Calculated properties

Q: What does HSEsol give for zirconium at the hafnium position (Zr_Hf) in scheelite-type HfGeO4 (1 in every 4 substituted)?
A: The theoretical max. energy gap near E_F is 5.732 eV and the theoretical HOMO-LUMO energy gap ΔE_HL is 5.732 eV.

Task: estimate the GGA-PBEsol result for antimony at the sulfur position (Sb_S) in a sheet of HfS2 (with 12.5% antimony) (remark: doubtful).
Answer: theoretical max. energy gap near E_F 0.515 eV

Task: estimate the r²SCAN result for Si2GeO6 (C2, #5).
Answer: theoretical max. energy gap near E_F 5.259 eV and theoretical HOMO-LUMO energy gap ΔE_HL 5.259 eV

Task: estimate the GGA-PBE result for a neutral vacant selenium site (Va_Se) in zinc-blende CdSe (F-43m, #216) (supercell of 32 atoms).
Answer: theoretical max. energy gap near E_F 1.012 eV and theoretical HOMO-LUMO energy gap ΔE_HL 1.012 eV
When undoped CdSe (zincblende, F-43m) is measured, the band gap is 1.7 eV (300 K).

Task: estimate the PBE0 result for laitakarite (Bi4Se3).
Answer: theoretical max. energy gap near E_F 0.781 eV and theoretical HOMO-LUMO energy gap ΔE_HL 0.781 eV

Q: What does HSE give for Al3GaO6 (R3, #146)?
A: The theoretical max. energy gap near E_F is 7.109 eV and the theoretical HOMO-LUMO energy gap ΔE_HL is 7.109 eV.
Experimentally, Al3GaO6 (alloy, R-3c) has a band gap of 7.88 eV (film, XPS energy-loss onset).

Q: What does PBE0@PBE give for ZnMgO2 (P-4m2, #115)?
A: The theoretical max. energy gap near E_F is 4.488 eV and the theoretical HOMO-LUMO energy gap ΔE_HL is 4.488 eV.
In the lab, Mg0.5Zn0.5O (alloy) shows a band gap of 4.5 eV (film).

Task: estimate the GGA-PBEsol result for a neutral vacant oxygen site (Va_O) (5-fold site) in MgNaBO3 (C2/c, #15) (supercell of 36 atoms).
Answer: theoretical max. energy gap near E_F 2.729 eV and theoretical HOMO-LUMO energy gap ΔE_HL 2.729 eV